Simulation summary

| Crystal | Symmetry | Case | Functional | Remark | Highest zone-center phonon frequency [cm-1] | experiment |
|---|---|---|---|---|---|---|
| Ti<sub>5</sub>In<sub>2</sub>Sn | I4/mmm, no. 139 | - | SevenNet-l3i5 (machine-learned potential) | without LO-TO splitting | 210 | - |
| Sc<sub>3</sub>Pd<sub>2</sub>Ag | P4/mmm, no. 123 | - | MACE-MPA-0 (machine-learned potential) | without LO-TO splitting | 192 | - |
| AgSbS<sub>16</sub>F<sub>6</sub> | C2/c, no. 15 | at p = 1 GPa | rVV10 | without LO-TO splitting | 591 | - |
| ZrCoGa2 | Cmcm | - | HSE06 | without LO-TO splitting | 269 | - |
| MgNi<sub>2</sub>Al | P6<sub>3</sub>/mmc, no. 194 | - | MACE-MPA-0 (machine-learned potential) | without LO-TO splitting | 330 | - |
| MgAuSb | F-43m, no. 216 | +1% (001) biaxial strain | PBEsol | without LO-TO splitting | 203 | - |
| In6Al2O | Fm-3m | - | PBEsol | without LO-TO splitting | 202 | - |
| NbVN | P4/nmm, no. 129 | - | BEEF-vdW | without LO-TO splitting | 538 | - |
| C2N2O6S2 | C2/c | at 1.5 GPa | r2SCAN+D3(BJ) | without LO-TO splitting | 1724 | - |
| zirconium silicon sulfide (ZrSiS) | P4/nmm, no. 129 | (110)-plane biaxial strain: -3%, cell clamped out of plane | r²SCAN | without LO-TO splitting | 416 | unstrained ZrSiS (tetragonal PbFCl-type, P4/nmm): highest zone-centre phonon = 347 cm⁻¹ (single crystal, 300 K, Raman spectroscopy) |
| C<sub>8</sub>H<sub>20</sub>AsLiO<sub>4</sub> | C2/c, no. 15 | at p = 3 GPa | rVV10 | without LO-TO splitting | 3074 | - |
| NbMnGaC | P-6m2, no. 187 | - | MACE-MPA-0 (machine-learned potential) | without LO-TO splitting | 597 | - |
| Mg<sub>3</sub>CrO<sub>6</sub> | R3, no. 146 | - | MACE-MPA-0 (machine-learned potential) | without LO-TO splitting | 648 | - |
| KCuH<sub>3</sub> | I4/mmm, no. 139 | - | vdW-DF2 | without LO-TO splitting | 1647 | - |
| CaB2Se4 | I4/m | - | PET-OMAD-S (machine-learned potential) | without LO-TO splitting | 698 | - |
| Sr<sub>2</sub>La<sub>2</sub>ZnW<sub>2</sub>O<sub>12</sub> | R-3, no. 148 | - | CHGNet 0.3.0 (machine-learned potential) | without LO-TO splitting | 743 | - |
| YLiO2 | P63/mmc | - | PBEsol | without LO-TO splitting | 891 | - |
| NiMoH<sub>6</sub> | R-3m, no. 166 | - | HSE06 | without LO-TO splitting | 1706 | - |
| PtGe2SSe2 | P3m1 | - | PBEsol | without LO-TO splitting | 244 | - |
| Be<sub>3</sub>Hg<sub>3</sub>SeTe<sub>5</sub> | P3m1, no. 156 | - | MACE-MPA-0 (machine-learned potential) | without LO-TO splitting | 489 | - |
| MnFe<sub>3</sub>In<sub>4</sub> | P4/mmm, no. 123 | - | MACE-MPA-0 (machine-learned potential) | without LO-TO splitting | 195 | - |
| C<sub>14</sub>H<sub>12</sub>N<sub>2</sub>S<sub>4</sub> | P-1, no. 2 | at p = 4 GPa | MACE-MPA-0+D3(BJ) (machine-learned potential) | without LO-TO splitting | 3158 | - |
| LiNbSe<sub>3</sub> | R-3, no. 148 | - | MACE-MPA-0 (machine-learned potential) | without LO-TO splitting | 251 | - |
| ScHf2As | Cmcm | - | MACE-MPA-0 (machine-learned potential) | without LO-TO splitting | 166 | - |